{"formula": "Al3InAs4", "sg": "P3m1, #156", "xc": "RS-DDH", "calculated minimum vertical band gap [eV]": 1.687}
{"formula": "Ag2MgGeO4", "sg": "I-4, #82", "xc": "MS2", "calculated minimum vertical band gap [eV]": 0.569}
{"formula": "PbBr2", "sg": "Pnma, #62", "case": "on the lattice of PbCl2", "xc": "HSE06 hybrid DFT", "calculated minimum vertical band gap [eV]": 4.045}
{"formula": "HgPb2S3", "sg": "Cmcm, #63", "xc": "r2SCAN meta-GGA", "calculated minimum vertical band gap [eV]": 1.208}
{"formula": "AgH4MoNSe4", "sg": "I-4, #82", "xc": "HSE06+D3", "calculated minimum vertical band gap [eV]": 1.927}
{"formula": "Mg3CdSeTe3", "sg": "Amm2, #38", "xc": "GW (G0W0@r²SCAN)", "calculated minimum vertical band gap [eV]": 2.743}
{"formula": "IrPS", "sg": "Pmn21, #31", "xc": "HSE06 hybrid DFT", "calculated minimum vertical band gap [eV]": 2.474}
{"formula": "LaAgTe2", "sg": "R-3m, #166", "xc": "DFT (PBEsol)", "calculated minimum vertical band gap [eV]": 1.492}
{"formula": "Pb3SnSe2Te2", "sg": "R3m, #160", "xc": "rVV10", "calculated minimum vertical band gap [eV]": 0.394}
{"formula": "Zn2MgO3", "sg": "I-4m2, #119", "xc": "HLE17", "calculated minimum vertical band gap [eV]": 2.978, "experimental value": "Zn2MgO3 (alloy, P63mc): band gap 3.99 eV (film, optical transmission)"}
{"formula": "Sc2CaO4", "sg": "Cmcm, #63", "xc": "HSE06 hybrid DFT", "calculated minimum vertical band gap [eV]": 4.689}
{"formula": "CdCa2SeO6", "sg": "R3, #146", "case": "on the lattice of Ca2CdTeO6", "xc": "DFT-LDA", "calculated minimum vertical band gap [eV]": 1.447}
{"formula": "MgLi2SiSSe3", "sg": "Cm", "xc": "HSE12", "calculated minimum vertical band gap [eV]": 3.899}
{"formula": "Pt2P3N", "sg": "P21, #4", "case": "-4.5% uniaxial strain along [010], other dimensions held", "xc": "DFT (PBEsol)", "calculated minimum vertical band gap [eV]": 0.989}
{"formula": "CuK4CsO2Se", "sg": "P4/mmm, #123", "case": "+1.5% uniaxial strain along [001], other dimensions held", "xc": "r2SCAN meta-GGA", "calculated minimum vertical band gap [eV]": 1.430}
{"formula": "VGaO4", "sg": "C2/m, #12", "case": "on the lattice of AlVO4", "xc": "GW (G0W0@HSE06)", "calculated minimum vertical band gap [eV]": 4.549}
{"formula": "BaSiO3", "sg": "P212121, #19", "xc": "HSE06 hybrid DFT", "calculated minimum vertical band gap [eV]": 6.501}
{"formula": "rock-salt BaO", "case": "+0.5% biaxial strain in the (001) plane", "xc": "DD-r²SCANH", "calculated minimum vertical band gap [eV]": 4.143, "experimental value": "unstrained BaO (NaCl type, Fm-3m): smallest direct gap 3.98 eV (single crystal, 2 K, direct gap at X point)"}
{"formula": "BeMgGe2P4", "sg": "I-4, #82", "xc": "HSE06 hybrid DFT", "calculated minimum vertical band gap [eV]": 2.001}
{"formula": "HfSnSi2O8", "sg": "Cmm2, #35", "xc": "DD-RSH-CAM", "calculated minimum vertical band gap [eV]": 5.943}
{"formula": "Hf2SrBaO6", "sg": "R3, #146", "case": "+0.75% shear strain between [0001] and [11-20]", "xc": "BLYP", "calculated minimum vertical band gap [eV]": 4.802}
{"formula": "SnGeO4", "sg": "Cmmm, #65", "case": "+3% biaxial strain in the (001) plane", "xc": "GW (G0W0@HSE06)", "calculated minimum vertical band gap [eV]": 3.294}
{"formula": "InSc3N4", "sg": "I4/mmm, #139", "case": "at 4.5 GPa", "xc": "AK13", "calculated minimum vertical band gap [eV]": 1.383}
{"formula": "rock-salt CaTe", "sg": "Fm-3m", "case": "+1.5% biaxial strain in the (110) plane", "xc": "r2SCAN meta-GGA", "calculated minimum vertical band gap [eV]": 2.949}
{"formula": "BiTeCl", "sg": "P63mc, #186", "xc": "r²SCAN+D3(BJ)", "calculated minimum vertical band gap [eV]": 1.493, "experimental value": "band gap 0.77 eV (an absorption edge that doping may raise slightly, at 5 K, by infrared transmission, on thin flakes)"}
{"formula": "Zn2SnO4", "sg": "I-42m", "xc": "mBJ", "calculated minimum vertical band gap [eV]": 2.876}
{"formula": "layered antiperovskite Li7O2Br3", "xc": "HSE06 hybrid DFT", "calculated minimum vertical band gap [eV]": 6.234}
{"formula": "AlIn7Sb8", "sg": "R3m, #160", "xc": "HSE06 hybrid DFT", "calculated minimum vertical band gap [eV]": 0.480}
{"formula": "Al2LiNaTe4", "sg": "I-4, #82", "xc": "HSE06 hybrid DFT", "calculated minimum vertical band gap [eV]": 3.293}
{"formula": "Pb3O4", "sg": "Pbam, #55", "case": "+0.75% biaxial strain in the (100) plane", "xc": "M06-SX", "calculated minimum vertical band gap [eV]": 2.855}
{"formula": "Cd3BaS4", "sg": "P4/mmm, #123", "case": "at 2 GPa", "xc": "r²SCAN+SOC", "calculated minimum vertical band gap [eV]": 0.629}
{"formula": "cubic perovskite ZrBaO3", "case": "+2% uniaxial strain along [001]", "xc": "QSGW", "calculated minimum vertical band gap [eV]": 5.920, "experimental value": "unstrained ZrBaO3 (cubic perovskite, Pm-3m): smallest direct gap 4.86 eV (UV-visible transmittance)"}